First-principles data

Formula; Space group; System; Functional; Remark; Result; experiment
hcp cadmium; -; -4.5% (0001) biaxial strain; AM05; -; average volume per atom 19.8 Å³/atom; unstrained Cd (P63/mmc): volume = 21.59 Å³/atom (diffraction)
Pd2Ni3; C2/m; spins alternating (010) planes; DFT-PBE; doubtful; mean density of states in a window of roughly ±0.4 eV centred on E_F 1.957 states/eV per atom; -